Computed values

1. Au4 Sn1 (space group R-3m, no. 166): r2SCAN+rVV10 plasma energy along the a direction 7.25 eV, unscreened plasma frequency along b 7.25 eV, ωp,c 6.53 eV, plasma frequency maximized over polarization directions 7.25 eV
2. Lu2 S4 Zn1 (space group Fd-3m, no. 227): DD-RSH-CAM with spin-orbit coupling offset of the lowest direct gap above the band gap calculated with DD-RSH-CAM 0.00 eV
3. Na1 S2 Sb1 (space group R-3m, no. 166): r²SCAN shear modulus 29 GPa, Young's modulus of elasticity 73 GPa
4. In4 S3 (space group C2/m, no. 12): HSE06 calculated Eg 1.72 eV
5. Ag2 Hg1 S3 Si1 Te1 (space group Cm, no. 8): full matrix elements in PBEsol, on HSE06's bands μe from full e–ph matrix elements 310 cm² V⁻¹ s⁻¹
6. Bi2 Mg1 Ni2 Ti1 (space group I-42d, no. 122): r²SCAN shear modulus 56 GPa, Young's modulus of elasticity 142 GPa
7. MgGa2GeP4 (space group I-42m), (102) surface: r²SCAN ionization energy 5.54 eV
8. C7 Mo1 Sc5 Tc1 (space group Amm2, no. 38): r²SCAN volume 12.5 A^3/atom
9. Pd2 Po1 Rb4 S1 Se2 (space group Pmma, no. 51), (302) surface plane: r2SCAN+rVV10 surface energy per unit area 0.40 J/m2
10. rocksalt BaSe (space group Fm-3m, no. 225): HSE06 calculated direct band gap 3.04 eV [expt.: smallest direct gap = 3.66 eV (NaCl type, single crystal, 2 K, direct gap at X point)]
11. Mg1 Na3 P1 (space group P4/nmm, no. 129): r²SCAN mass per unit volume 1.47 g/cm³, ΔE vs. competing phases 25 meV per atom, cohesive energy per atom 2.10 eV per atom, N(EF) 0.21 per eV per atom
12. cubic perovskite SrMnO3: r²SCAN incompressibility 191 GPa [expt.: SrMnO3 (4-layer polytype, P63/mmc): bulk modulus = 136 GPa (powder, compression in nitrogen medium to 40 GPa)]
13. O3 Ti2 (space group Pbca, no. 61): r2SCAN+U calculated Kane energy parameter of the lowest vertical band-to-band transition 0.08 eV, calculated absorption onset relative to the band gap 0.02 eV, birefringence (λ = 589 nm) 0.337, real refractive index (589 nm) 2.56
14. Ag1 Cl6 Cs1 Ge2 (space group Pa-3, no. 205): r²SCAN shear modulus 4 GPa, Young's modulus of elasticity 10 GPa
15. Al1 Au1 Sn1 Te4 (space group C2, no. 5): HSE06+D3 calculated direct band gap 0.66 eV, mass per unit volume 6.62 g/cm³, ΔE vs. competing phases 89 meV per atom
16. H2 N6 Zr7 (space group P63/mmc, no. 194): r²SCAN E_f -1.68 eV per atom